{"compound": "LiBeAs", "space_group": "P4/nmm", "method": "r²SCAN", "electronic dielectric constant": 8.08, "lowest zone-center optical phonon frequency [cm-1]": 123, "highest phonon frequency at Γ with the non-analytical term correction [cm-1]": 571, "Pekar factor 1/ε_∞ − 1/ε_0": 0.0576}
{"compound": "In2GaAlP4", "space_group": "I-42m", "method": "r2SCAN's harmonic phonons, and in part a learned potential's expansion of a structure that it relaxed and DFT didn't", "band-gap ZPR with r2SCAN phonons [meV]": -97, "ΔE_g(300 K) vs. the clamped-nuclei gap (r²SCAN phonons) [meV]": -180, "slope of E_g(T) near 300 K with phonons from r2SCAN [meV/K]": -0.442}
{"compound": "ThRh4Si6", "space_group": "P-6m2", "method": "anisotropic Eliashberg theory in PBEsol", "anisotropic Eliashberg T_c [K]": 3.2}
{"compound": "Sr2CaWO6", "space_group": "I4/m", "method": "HSE", "magnetic moment per atom [Bohr magnetons per atom]": 0.00}
{"compound": "barium aluminate", "space_group": "R3", "method": "r2SCAN, of the electrons alone, at long wavelengths", "RI": 1.657, "Δn": 0.026, "experiment": "BaAl2O4 (P63): refractive index 1.683 (at 589 nm)"}
{"compound": "sulvanite-type copper tantalum telluride", "method": "r²SCAN", "theoretical density [g/cm^3]": 6.91, "decomposition energy ΔE_d (compound minus competing phases) [meV atom⁻¹]": -96, "cohesive energy of the solid [eV per atom]": 3.92}
{"compound": "lithium cyanate", "space_group": "R3m", "method": "G0W0 from r2SCAN", "smallest direct energy gap from single-shot GW with r²SCAN orbitals and eigenvalues [eV]": 8.54, "G₀W₀/r²SCAN gap difference E_g(direct) − E_g(fundamental) [eV]": 0.18}
{"compound": "RhPdGa", "space_group": "Pnma", "method": "r²SCAN", "magnetic moment per atom [Bohr magnetons per atom]": 0.00}
{"compound": "SrSnSb2", "space_group": "P4/mmm", "method": "r2SCAN+rVV10", "spectral bandwidth of optical hyperbolicity [eV]": 0.00, "chroma in the L*a*b* color space": 3, "L*": 91, "colour coordinate a*": -1, "CIELAB b*": 3, "smallest principal value of ħω_p [eV]": 5.09}
{"compound": "SrAuZn", "space_group": "Pnma", "method": "r2SCAN+rVV10", "theoretical VBM–CBM gap [eV]": 0.00}
{"compound": "RbGeCl3", "space_group": "P21/m", "system": "window: 120 400", "method": "r²SCAN", "phonon frequency ω of the strongest Raman-active mode with 120 < ω < 400 cm⁻¹ [cm-1]": 252, "absolute Raman efficiency of the dominant line in the 120–400 cm⁻¹ window [10⁻⁹ per cm and steradian]": 329.3, "combined scattering efficiency of all Raman peaks from 120 to 400 cm⁻¹ (longitudinal optical phonons omitted) [10⁻⁹ per cm and steradian]": 706.7, "area of the dominant Raman band in the 120–400 cm⁻¹ window normalised to the whole-spectrum area [%]": 43, "highest Γ-point phonon frequency without LO–TO splitting [cm-1]": 324}
{"compound": "Cs2Cu2HfSe4", "space_group": "C222", "method": "the Bethe-Salpeter equation (on r2SCAN's bands)", "total oscillator strength of the lowest bright exciton [per nm³]": 0.26, "ΔE_ST [meV]": 21.3, "f_osc (first bright exciton, optimal polarization) [per nm³]": 0.8, "BSE-calculated electron–hole binding energy of the lowest-lying spin-singlet exciton [eV]": 0.244, "first bright exciton energy above S_1 [meV]": 0.000, "energy difference ΔE between the first non-dark singlet state and the lowest singlet state [meV]": 0.000}
{"compound": "magnesium hydride", "space_group": "Pbcn", "method": "HSE", "theoretical VBM–CBM gap [eV]": 4.82}
{"compound": "SrZn4Al", "space_group": "Cmmm", "method": "GGA-PBEsol", "theoretical density [g/cm^3]": 5.74, "DOS at E_F [per eV per atom]": 0.29}
{"compound": "Li2TlCu2Te3", "space_group": "P-4m2", "system": "spin-paired calculation", "method": "r²SCAN", "average volume per atom [Å^3/atom]": 24.0}
{"compound": "LiCd2AsI2", "space_group": "I-4m2", "method": "r2SCAN+rVV10", "enthalpy of formation [eV per atom]": -0.68}
{"compound": "PdSeS", "space_group": "P21", "method": "r2SCAN+rVV10", "theoretical direct gap E_g^dir [eV]": 0.95, "experiment": "PdSeS (alloy, Pbca): band gap 0.65 eV"}
{"compound": "Ra2CuScO4", "space_group": "P4/mmm", "method": "a calculation of effective masses (r2SCAN on HSE06's structure, without spin-orbit coupling)", "lowest hole effective mass in any crystal direction [m0]": 3.44, "largest principal effective mass of holes [m0]": 5.38, "splitting between the top two valence bands at the VBM [eV]": 0.00, "minimum CB to CB+1 separation ΔE_min around the CBM [eV]": 0.98, "minimum splitting between the top two valence bands near the VBM [eV]": 0.00}
{"compound": "BaGaPbH", "space_group": "P3m1", "method": "r2SCAN+rVV10", "average volume per atom [Å^3/atom]": 24.6}
{"compound": "RbSnI3", "space_group": "Pm-3m", "method": "HSE06 with spin-orbit coupling", "SOC-included electronic gap at the HSE06 level [eV]": 0.03, "signed inversion gap at the HSE06 level (positive if normal, negative if inverted) [eV]": 0.03, "topological gap (HSE06) [eV]": 0.00}
{"compound": "BaSn", "space_group": "Cmcm", "method": "r²SCAN", "theoretical density [g/cm^3]": 5.32, "decomposition energy ΔE_d (compound minus competing phases) [meV atom⁻¹]": -60, "cohesive energy of the solid [eV per atom]": 3.50, "DOS at E_F [per eV per atom]": 0.25}
{"compound": "GaSe", "space_group": "C2/m", "method": "r2SCAN+D4", "magnetic moment per atom [Bohr magnetons per atom]": 0.00}
{"compound": "Tc2OsC", "space_group": "P-3m1", "method": "r²SCAN", "theoretical density [g/cm^3]": 13.83, "decomposition energy ΔE_d (compound minus competing phases) [meV atom⁻¹]": 22, "cohesive energy of the solid [eV per atom]": 7.12, "DOS at E_F [per eV per atom]": 0.43}
{"compound": "Tl2HfAs2O6", "space_group": "R-3m", "method": "HSE", "average volume per atom [Å^3/atom]": 17.7}